compound & space group & measured & theory & result \\
\hline
Cu3MnBr6O18 & P-1, triclinic & - & HSE06 & calculated lowest direct bandgap 0.19 eV \\
HfK4O4 & P-1, triclinic & - & HSE06 & calculated lowest direct bandgap 4.42 eV; calculated E_g (with SOC) 4.36 eV \\
Mg6CdHf(BO3)6 & R-3 & - & HSE06 & calculated lowest direct bandgap 5.61 eV \\
AlSiCN & P3m1 & - & HSE06 & calculated lowest direct bandgap 5.41 eV \\
FeRb2O4 & Pnma, orthorhombic & - & HSE06 & calculated lowest direct bandgap 3.59 eV \\
Cd2HgTe2S & Cmc21, orthorhombic & - & HSE06 & calculated lowest direct bandgap 1.18 eV; calculated E_g (with SOC) 0.99 eV \\
MgSb2O6 & P-31m, trigonal & MgSb2O6 (P42/mnm): optical gap = 4.3 eV (powder, optical); MgSb2O6 (bystromite, P42/mnm): density = 5.7 g/cm³ & HSE06 & calculated lowest direct bandgap 4.47 eV; calculated density 5.75 g/cm3; decomposition energy ΔE_d (compound minus competing phases) 66 meV/atom \\
orthorhombic HfCaO3 & - & - & HSE06 & calculated lowest direct bandgap 6.15 eV; calculated density 6.96 g/cm3; decomposition energy ΔE_d (compound minus competing phases) -34 meV/atom \\
GaMg2CuSe4 & I-4, tetragonal & - & HSE06 & calculated lowest direct bandgap 2.21 eV; calculated E_g (with SOC) 2.13 eV \\
Mg4TeSe2S & Pmn21, orthorhombic & - & HSE06 & calculated lowest direct bandgap 3.63 eV \\
Li2O & Fm-3m & density = 2.013 g/cm³ (CaF2 type) & HSE06 & calculated lowest direct bandgap 7.19 eV; calculated density 2.08 g/cm3; decomposition energy ΔE_d (compound minus competing phases) -710 meV/atom \\
ScBiTe3 & P2/m, monoclinic & - & HSE06 & calculated lowest direct bandgap 1.24 eV; calculated E_g (with SOC) 0.52 eV \\